DFT results

| Crystal | Space group | System | lab value | Method | Result |
|---|---|---|---|---|---|
| InNb4Te4Se4 | R3m | - | - | r²SCAN+rVV10 | electron density-of-states effective mass 5.7 m₀; effective density of states in the conduction band at room temperature 3.4e+20 cm⁻³; spacing of the two lowest conduction bands in the spin channel of the CBM 0.07 eV; exchange splitting between the conduction band minima of the two spin channels 0.07 eV; hole effective mass mp* 6.3 m₀; hole DOS effective mass 7.1 m₀ |
| orthorhombic Sr2NiRuIn4 | Amm2 | 99Ru nuclear gamma resonance (NGR) spectrum | - | r²SCAN | chemical isomer shift of Ru relative to ruthenium metal -0.47 mm/s; Ru Mössbauer quadrupole coupling constant e²qQ -0.32 mm/s; electric field gradient Vzz at Ru -4.16 ×10²¹ V/m²; (Vxx − Vyy)/Vzz at the Ru site 0.64 |
| orthorhombic Na2BaSi4 | Ima2 | - | - | r²SCAN | bulk/shear modulus ratio 1.74; longitudinal sound velocity vL 4.35 km s⁻¹; transverse sound velocity 2.48 km s⁻¹; Debye sound velocity vD 2.75 km s⁻¹; Debye temp. 276 K; amorphous limit of the lattice thermal conductivity 0.59 W/(m·K) |
| cubic Co3O4 | - | - | bulk modulus = 190.5 GPa (polycrystal, 295 K, resonant ultrasound spectroscopy) | r²SCAN+U | rate of change of the band gap with pressure 0.2 meV/GPa; calculated V(dE_g/dV) -0.04 eV; calculated slope of the minimum direct gap vs. ln(V/V0) -0.37 eV; volume scaling exponent of the magnetic moment 1.49; bulk modulus (K) 220 GPa |
| orthorhombic ScNbP | Pnma | - | - | r²SCAN | ⟨ε2^inter⟩ (800–2500 nm) 27 |
| tetragonal Cs2PdHg2H4 | I4/mmm | - | - | HSE06 | calculated smallest direct gap 0.86 eV; calculated fundamental gap including spin–orbit effects 0.68 eV; calculated spin-orbit-corrected direct band-gap energy 0.74 eV |
| tetragonal PrRh4B4 | P4_2/nmc | - | - | r²SCAN | ε1 at 633 nm 0.62; ε2 at 633 nm 19 |
| trigonal Ba2Mn2AlF11 | P3_2 | - | - | HSE06 | calculated electronic band gap 5.31 eV |
| MgCo2S4 | Fd-3m | - | - | r²SCAN | average electron effective mass 0.80 m₀ |
| tetragonal Ca2Ir3AuGe4 | P-4m2 | - | - | r²SCAN | spectral reflectance R(λ) at 450 nm 46 %; spectral reflectance R(λ) at 550 nm 54 %; spectral reflectance R(λ) at 633 nm 68 %; spectral reflectance R(λ) at 650 nm 70 % |
| Ba3Te2O9 | P63/mmc | - | - | r²SCAN | average electron effective mass 0.50 m₀ |
| La2GaSn | Amm2 | - | - | r²SCAN | La 5d PDOS per atom integrated over occupied states 2.1; normalized first moment of the occupied La 5d projected density of states about EF -1.53 eV; La 4f PDOS per atom integrated over occupied states 0.1; normalized first moment of the occupied La 4f projected density of states about EF -1.23 eV; Ga 4s PDOS per atom integrated over occupied states 1.2; normalized first moment of the occupied Ga 4s projected density of states about EF -5.87 eV |